trigonal SnSi5C6 (P31m) | DFT-r2SCAN | mean atomic volume: 11 Å³ per atom
orthorhombic CdPb3STe3 (Amm2) | PET-OMAD-S (machine-learned potential) | heat of formation: -0.4 eV/atom
hexagonal TlAgTe (P-6m2) | DFT-r2SCAN | lowest optical-branch frequency at the BZ center (negative for an imaginary mode): 28.39 cm-1
orthorhombic ZnNiRhCa2 (Imm2), at 3 GPa | DFT (LDA) | density of electronic states g(E) within roughly 0.2 eV on either side of the Fermi level: 0.437 states/eV per atom
orthorhombic Al2CaSe4 (Cccm) | TPSS | calculated VBM–CBM gap: 3.2 eV
moissanite-6H (SiC) | DFT-HSE06 (remark: without LO-TO splitting) | maximum zone-center phonon frequency (no LO-TO splitting): 970 cm-1; vs observed: SiC (3C (zinc blende), F-43m): highest zone-centre phonon 797.5 cm⁻¹ (292 K, FTIR reflectance)
orthorhombic ZnCd2MgSTe3 (Amm2) | DFT-r2SCAN (remark: without LO-TO splitting) | maximum zone-center phonon frequency (no LO-TO splitting): 287 cm-1
monoclinic NbTaCd4N6 (C2) | r2SCAN+rVV10 | conduction-band effective mass: 0.47 m_e
trigonal SnGa2ZnO6 (P-3m1) | HSE06+D3(BJ) (remark: doubtful: it includes the strain energy of another functional's geometry) | heat of formation: -1.7 eV/atom
cubic GaRbH4 (F-43m), -0.5% biaxial strain in the (111) plane | PBE0 | calculated lowest direct bandgap: 6.812 eV
tetragonal Sc2Sr3O5Se (P4/mmm) | N12 | conduction-band effective mass: 0.69 m_e
α-GeTe (R3m) | DFT-PBEsol | C44: 42.13 GPa | polycrystalline Poisson's ratio ν (Hill average): 0.198 | longitudinal sound velocity vl (polycrystalline): 3.768 km/s | vt (polycrystal): 2.312 km/s | Debye temperature derived from elastic moduli: 256.4 K; vs observed: Poisson's ratio 0.27 (resonant ultrasound spectroscopy at room temperature), longitudinal speed of sound 2.98 km/s (polycrystal, 300 K, resonant ultrasound), transverse speed of sound 1.8 km/s (polycrystal, resonant ultrasound spectroscopy), Debye temperature 205 K (trigonal, distorted NaCl, calorimetric, 3-D Debye fit to heat capacity, 50 K to room temperature)
arsenopyrite (FeAsS), at 3 GPa | DFT-HSE06 | calculated lowest direct bandgap: 1.667 eV; vs observed: FeAsS (P21/c) at ambient pressure: band gap 0.78 eV
MoSi2-type AlAu2, -1% biaxial strain in the (001) plane | DFT (LDA) | calculated VBM–CBM gap: 0.0 eV; vs observed: unstrained AlAu2 (phase not stated): band gap 0 eV (metallic, no gap)
rhombohedral Al3CuTa2 (R-3m) | EAM (force field) (remark: doubtful: it relaxed to a cell whose proportions differ from the given one's by over 8%) | C44: 31.69 GPa | polycrystalline Poisson's ratio ν (Hill average): 0.370 | longitudinal sound velocity vl (polycrystalline): 4.298 km/s | vt (polycrystal): 1.953 km/s | Debye temperature derived from elastic moduli: 259.4 K
trigonal In3Pd2 (P-3m1), -1% uniaxial strain along [11-20] | DFT-HSE06 | calculated VBM–CBM gap: 0.0 eV
hexagonal InScO3 (P63/mmc) | DFT-PBEsol | calculated lowest direct bandgap: 2.337 eV
tetragonal Cu3NiY4 (P4/mmm) | optB86b-vdW | heat of formation: -0.3 eV/atom
Cs2CuAuBr6 (I4/mmm), on the lattice of Cs2CuAuI6 | WC | calculated lowest direct bandgap: 0.990 eV
hexagonal TiScB4 (P6/mmm) | rev-vdW-DF2 | density of electronic states g(E) within roughly 0.2 eV on either side of the Fermi level: 0.259 states/eV per atom
hexagonal Ir3Rh3V2 (P-6m2) | HSE12s | calculated VBM–CBM gap: 0.0 eV
monoclinic MoZnO4 (C2/c) | r2SCAN+D3(BJ) | heat of formation: -1.9 eV/atom; vs observed: MoZnO4 (P-1): formation enthalpy -1139.7 kJ/mol
hexagonal Ag3Ni2La (P6/mmm) | DFT-r2SCAN | heat of formation: -0.1 eV/atom
orthorhombic MgCdSTe (Pmm2) | DFT-r2SCAN | unit-cell parameter c: 6.063 Å | volumetric mass density: 4.266 g/cm³ | average nearest-neighbour interatomic distance: 2.588 Å | d_min(S–first shell): 2.494 Å | maximum first-shell S–neighbour separation r_max: 2.600 Å